First-principles data

| Compound | Space group | System | Functional | Calculated band-gap energy [eV] | measured |
|---|---|---|---|---|---|
| ordered Ba₀.₅Ca₀.₅ZnBiH | Pm, no. 6 | 1/1 superlattice | DFT-HSE06 | 1.03 | - |
| GaCr₂ | I4/mmm, no. 139 | - | PBEsol+DMFT | 0.00 | - |
| MoTaC₂ | P-6m2, no. 187 | 3/3 superlattice | DFT-r2SCAN | 0.00 | - |
| ordered Al₀.₅Ga₀.₅N | P3m1, no. 156 | 1/1 superlattice | DFT-HSE06 | 4.33 | - |
| ordered K₀.₅Na₀.₅CuSe | P-3m1, no. 164 | - | DFT-HSE06 | 1.25 | - |
| RuKCsI₆ | R-3m, no. 166 | 2/2 superlattice | DFT-PBEsol | 0.00 | - |
| joséite-B (Bi₄Te₂S) | - | - | r2SCAN+D3(BJ) | 0.00 | - |
| UAsS | P4/nmm, no. 129 | - | DFT-HSE06 | 0.00 | band gap 0 eV (a metal, no gap) |
| AgRbC₂ | P4₂/mmc, no. 131 | - | PBE0-1/3 | 5.08 | - |
| Al₄RhPd | P4/mmm, no. 123 | 1/1 superlattice | DFT-HSE06 | 0.00 | - |
| YGe₂ | I4₁/amd, no. 141 | - | DFT-r2SCAN | 0.00 | band gap 0 eV (Cc (tetragonal), a metal, no gap) |
| Nb2Ti2MoWCo2 | P4mm | 1 + 1 superlattice | r2SCAN-L | 0.00 | - |